Simulation summary

Pd15Nb2HfSi3 (Cmmm, #65) by HSE06 hybrid DFT -> computed band gap 0.00 eV
Al2GaAsSb2 (Cm, #8), (010)-oriented surface, film thickness 8.5 Å by N12 -> E_vac − E_VBM 4.58 eV
Cd5Mg3S8 (R3m, #160), neutral magnesium vacancy (site 2 of 3), vs. pure elements, 48 atoms/cell by r²SCAN+rVV10 (remark: doubtful: it includes the strain energy of another functional's geometry) -> ΔE_f 6.52 eV
Ru7Ba2O18 (P-1, #2) by HSE06 hybrid DFT (remark: doubtful) -> largest single-site spin moment (m_max) 1.990 μB
IrLu4La2Te2 (Amm2, #38) by vdW-DF2 -> E_f -0.65 eV per atom
In4SeS (C2/m, #12) by MS-B86bl -> DOS within ~0.4 eV of E_F 0.264 states/eV per atom
ScY2MgC (P4/mmm, #123), hafnium incorporated on the scandium sublattice, 1 out of 6 by optB88-vdW (remark: doubtful: it includes the strain energy of another functional's geometry) -> ΔE_sub 0.03 eV
Al2Zr3 (P42/mnm, #136) by r2SCAN meta-GGA -> E_f -0.45 eV per atom [lab value: formation enthalpy = -245 kJ/mol (tetragonal Al2Zr3 type (tP20), 298 K, solution calorimetry in liquid Al)]
IrMo, film with its surfaces parallel to the (110) planes, ~10 Å thick ({100} of the parent cubic lattice), outermost Ir replaced by Co by PBEsol+SOC (remark: doubtful) -> net spin moment 0.12 μB per atom
W2VCN2 (P-6m2, #187), neutral nitrogen-on-carbon antisite defect, vs. pure elements, 24 atoms/cell by r2SCAN meta-GGA -> ΔE_f 0.26 eV
titanium disulfide (TiS2) (I41/amd, #141), manganese incorporated on the titanium sublattice, 1 out of 8 by PBEsol+SOC -> total spin magnetic moment of the cell 2.938 μB, largest single-site spin moment (m_max) 2.646 μB, maximum on-site orbital magnetic moment (absolute value) 0.001 μB
InZnSc (P63mc, #186), (11-20)-oriented surface, film thickness 6.7 Å by HISS -> DOS within ~0.2 eV of E_F 0.507 states/eV per atom
Tl3Sr, film with its surfaces parallel to the (111) planes, thickness ≈ 8 Å, La substituted for the outermost Sr by HSEsol -> computed band gap 0.00 eV
ZnHg2CdS4 (I-42m, #121) by mBEEF -> hole effective mass (harmonic mean over directions) 0.265 m_0
MoNbSe4 (C2/m, #12) by rev-vdW-DF2 -> DOS within ~0.4 eV of E_F 0.585 states/eV per atom
Ga2In3PAs4 (Imm2, #44) by HSE12 -> computed band gap 1.02 eV
Co2IrSc4 (R-3m, #166), neutral cobalt-on-iridium antisite defect, vs. pure elements, 28 atoms/cell by MACE-MPA-0 (machine-learned potential) -> ΔE_f 1.48 eV
GaAuCa2 (Fm-3m, #225), (110)-oriented surface, film thickness 5.1 Å by r2SCAN meta-GGA -> computed band gap 0.00 eV
Sn2In3Au4Sb (P3m1, #156), neutral gold-on-indium antisite defect (site 1 of 3), vs. pure elements, 30 atoms/cell by r2SCAN meta-GGA -> ΔE_f 0.54 eV
Ag2Y3Si4 (C2/m, #12), neutral native silicon interstitial, vs. pure elements, 27 atoms/cell by GGA-PBEsol -> ΔE_f 1.26 eV
lithium metasilicate (Li2SiO3) (Cmc21, #36), (110)-oriented surface, film thickness 14.0 Å by GGA-PBEsol -> E_vac − E_VBM 5.84 eV
cupric oxide (CuO) (P42/mmc, #131), fluorine incorporated on the oxygen sublattice, with 12.5% fluorine by r2SCAN meta-GGA -> DOS within ~0.4 eV of E_F 0.607 states/eV per atom
Na7KO4 (Imm2, #44) by DFT-LDA (remark: doubtful) -> hole effective mass (harmonic mean over directions) 4.342 m_0
magnesium silicide (Mg2Si) (P4/nmm, #129), (100)-oriented surface, film thickness 4.1 Å by r2SCAN meta-GGA -> vacuum work function 3.08 eV